First-principles data

crystal  space group  system  functional  remark  mean atomic volume [Å³/atom]  experimental value
β-Mn2V2O7  -  biaxially strained by +3% in the (100) plane  DFT (r2SCAN)  -  12.8  unstrained Mn2V2O7 (C2/m): volume = 12.85 Å³/atom (diffraction)
KLaTi2O6  P4/mmm  -  PBEsol+U  -  11.8  -
Fe4Co2PtNi  Amm2  [100] axis strained uniaxially by -2.4%  DFT (PBEsol)  -  11.5  -
Zn2Cd2SeTe3  R3m  -3.6% biaxial strain in the (0001) plane  DFT (PBE)  -  29.8  -
LiBiSeTe  Pmn21  +2% uniaxial strain along [001]  DFT (PBEsol)  -  27.1  -
α-Sn  Fd-3m  -  DFT (PBEsol)  -  35.0  volume = 34.19 Å³/atom (diffraction)
TiSnS4  Imma  [010] axis strained uniaxially by +1%  SevenNet-l3i5 (machine-learned potential)  -  22.7  -
Co3PtTe4  P2/m  -  MACE-MPA-0 (machine-learned potential)  -  19.1  -
AuNaTe4  P2/c  pressurized to 4 GPa  DFT (r2SCAN)  -  28.7  -
Sc6FeTe2  P-62m  -  DFT-LDA  -  20.2  -
SiGeO4  Cmmm  biaxially strained by -0.75% in the (001) plane  PET-MAD-S 1.6+D3(BJ) (machine-learned potential)  -  8.4  -
Pb2TiTaO6  P4/mmm  -  rev-vdW-DF2  -  12.9  -
VSi  Fm-3m  -  CHGNet 0.3.0 (machine-learned potential)  -  14.7  -
SnGe3S4  C2/m  biaxially strained by -2% in the (001) plane  PET-OMat-S (machine-learned potential)  -  20.9  -
SrHfO3  Imma  -  CHGNet 0.3.0 (machine-learned potential)  -  13.9  -
GaBN2  P-6m2  -  r²SCAN+rVV10  -  12.5  -
LiF2  Cmce  -  rVV10  -  9.7  -
MnFe  P4/mmm  [001] axis strained uniaxially by +2.4%  DFT (PBE)  doubtful  10.6  -
beta-GaS  P63/mmc  biaxially strained by +3% in the (0001) plane  PBE+D3(BJ)  -  22.5  unstrained GaS (P63/mmc): volume = 21.57 Å³/atom (diffraction)
SnSi2  P-3m1  -  GFN1-xTB (tight binding)  -  25.3  -
GeSi3O8  C2  pressurized to 12 GPa  SevenNet-l3i5 (machine-learned potential)  -  11.0  -
Ge5Si3  P3m1  +3.6% uniaxial strain along [1-100]  DFT (PBEsol)  -  22.1  -
SnSi3O8  Fmm2  -  MACE-MPA-0 (machine-learned potential)  -  20.2  -
YAu2Si2  I4/mmm  -  DFT (PBEsol)  -  18.0  -